Computed values

BiSbTe₂ (space group P3m1, No. 156)
functional: r²SCAN+rVV10
remark: doubtful: it includes the strain energy of another functional's geometry
formation energy: -0.1 eV per atom

Li₄SnO₄ (space group P-1, No. 2)
functional: PBE0@PBE
calculated electronic band gap: 4.9 eV

WSSe, sheet, +2% biaxial strain in its plane
functional: PBE
remark: without LO-TO splitting
highest optical phonon frequency at Γ: 402 cm^-1

HgZnPI (space group Pmm2, No. 25), -2% biaxial strain parallel to (001)
functional: PBEsol
strain energy: 5.628 meV atom⁻¹
average in-plane normal stress (+ tensile, − compressive): -1.595 GPa

TiNiGeSi (space group Pm), +0.8% biaxial strain in the (001) plane
functional: MACE-MPA-0 (machine-learned potential)
strain energy: 0.853 meV atom⁻¹
average in-plane normal stress (+ tensile, − compressive): 1.183 GPa

CsTlP2S6 (space group Imm2), +2.4% biaxial strain in the (100) plane
functional: PBEsol
strain energy: 2.280 meV atom⁻¹
average in-plane normal stress (+ tensile, − compressive): 0.601 GPa

spinel AgIn₅S₈
functional: PBEsol
formation energy: -0.6 eV per atom

CoNiCu (space group P3m1), -0.8% uniaxial strain along [11-20]
functional: PBE
average transverse strain: 0.236 %

ordered W₀.₅Mo₀.₅O₃ (space group Cmm2, No. 35), starting from Cmm2 polymorph 1
functional: r²SCAN
formation energy: -2.2 eV per atom

CsKMgSe2 (space group P-4m2), on the lattice of CsKMgTe2
functional: PBEsol+SOC
remark: doubtful
hole effective mass mh* harmonically averaged over directions: 1.704 m_e

AuBiZr₂O₆ (space group P4/mmm, No. 123), under an applied pressure of 3 GPa
functional: PBEsol
cell volume per atom: 13 A^3/atom

B2 MnPd (space group Pm-3m)
functional: PBEsol
remark: not the ground state; without LO-TO splitting
highest optical phonon frequency at Γ: 207 cm^-1

SbVTe₄, two-dimensional crystal, uniaxial ΔL/L0 = -1.5% along the in-plane direction orthogonal to a shortest lattice vector
functional: PBE
magnetic moment per atom: 0.2 μB per atom

ordered LiGaSe₁.₅Te₀.₅ (space group P3m1, No. 156)
functional: PBE+D3(BJ)
remark: doubtful
DOS within ~0.2 eV of EF: 0.219 states/eV per atom

lacunar spinel Mo₄GaSe₈, -0.8% biaxial strain parallel to (001)
functional: LDA
remark: doubtful: the smearing may have much effect on the result
magnetic moment per atom: 0.0 μB per atom

TaSbSe₅ (space group I4mm, No. 107)
functional: PW91
DOS within ~0.2 eV of EF: 0.440 states/eV per atom

HfNb3O8 (space group Immm)
functional: PBE
crystal density: 6.644 g cm⁻³
mean nearest-neighbour (NN) spacing: 2.050 Å
cell length a: 6.114 Å
unit-cell edge length b: 6.866 Å
c: 6.968 Å
mean bond length between the Nb site and its 6 nearest neighbours: 2.060 Å

FeGaO₂Br₂, two-dimensional crystal
functional: PBE+U
largest atomic spin magnetic moment: 4.088 μB

LiAg₃ (space group I4/mmm, No. 139)
functional: PBE
DOS within ~0.2 eV of EF: 0.289 states/eV per atom
⟨vF⟩: 10.84 10⁵ m/s

ordered MgS₀.₂₅Se₀.₅Te₀.₂₅ (space group P3m1, No. 156)
functional: PBE
electron effective mass m*: 0.22 m_e

PtCu₂ (space group P-3m1, No. 164), +0.5% biaxial strain parallel to (0001)
functional: EAM (force field)
strain energy: 0.530 meV atom⁻¹
average in-plane normal stress (+ tensile, − compressive): 1.359 GPa

ordered CdSe₀.₅Te₀.₅ (space group R3m, No. 160)
functional: PET-OMat-S (machine-learned potential)
formation energy: -0.5 eV per atom

B₇N₆P (space group I-4m2, No. 119), +2.25% biaxial strain parallel to (001)
functional: GFN1-xTB (tight binding)
calculated minimum direct band gap: 4.098 eV

ordered SrHf₀.₅Ti₀.₅O₃ (space group Pmm2, No. 25), +1.5% biaxial strain parallel to (001)
functional: r²SCAN
strain energy: 6.461 meV atom⁻¹
average in-plane normal stress (+ tensile, − compressive): 5.426 GPa

V₂RhCoGe₂ (space group Pmn2₁, No. 31)
functional: r²SCAN
DOS within ~0.4 eV of EF: 0.796 states/eV per atom

ordered In₀.₅Al₀.₅P₀.₂₅As₀.₇₅ (space group Pm, No. 6)
functional: optB88-vdW
hole effective mass mh* harmonically averaged over directions: 0.388 m_e

CdSiCS (space group P3m1, No. 156)
functional: HSE06@PBE
calculated electronic band gap: 1.5 eV

cubic cesium lead tribromide (space group Pm-3m, No. 221), uniaxial strain ε = +1.6% along [111]
functional: r²SCAN
cell volume per atom: 42 A^3/atom
experiment: unstrained CsPbBr3 (Pm-3m): volume 40.45 Å³/atom (diffraction)

ordered Cd₀.₅Zn₀.₅S (space group P3m1, No. 156)
functional: PBEsol
frequency of the lowest Γ-point optical mode (negative values denote imaginary frequencies): 35.93 cm^-1

manganese dioxide (MnO₂) (space group I4₁/amd, No. 141)
functional: PBE+D3(BJ)
remark: not the ground state
magnetic moment per atom: 1.0 μB per atom

ST12 germanium
functional: LDA
cell volume per atom: 20 A^3/atom
experiment: volume 20.45 Å³/atom (diffraction)

Ru₄HfNbSi₄ (space group P4/mmm, No. 123)
functional: PBEsol
formation energy: -0.6 eV per atom